First-principles data

crystal; symmetry; observed; functional; remark; static relative permittivity
AlAg2F5; P4/mmm, No. 123; -; DFT (PBEsol); -; 14.7
SnTiCd2O6; R3, No. 146; -; DFT (PBEsol); -; 17.5
AlInN2; Cm; -; DFT (PBE); doubtful; 11.3
BeTe; F-43m; -; DFT (PBEsol); -; 8.6
zirconium germanate; Cmmm, No. 65; -; DFT (PBEsol); -; 24.4
Mg2Si2As3P; C2, No. 5; -; DFT (PBEsol); doubtful; 12.3
Al4PSbAs2; I-4; -; DFT (PBEsol); doubtful; 12.0
cesium chloride; Pm-3m, No. 221; static permittivity 7.2 (table mostly at 300 K); DFT (PBE); -; 10.1
ZnMg2Si3N6; Cm, No. 8; -; PBE+D3(BJ); -; 9.7
Al4GaInP6; C222, No. 21; -; DFT (PBEsol); -; 11.4
defect chalcopyrite zinc gallium selenide; -; -; DFT (PBE); -; 11.1
CdZnSnGeO6; R3; -; DFT (PBE); -; 20.4
Al4As3P; P-43m; -; DFT (PBEsol); doubtful; 11.3
3C-SiC; F-43m; static permittivity 9.72; DFT (PBEsol); doubtful; 10.4
MgGeTi2O6; R3, No. 146; -; DFT (PBE); -; 115.1
Zr2TiHfO8; P-1, No. 2; -; DFT (PBEsol); doubtful; 97.1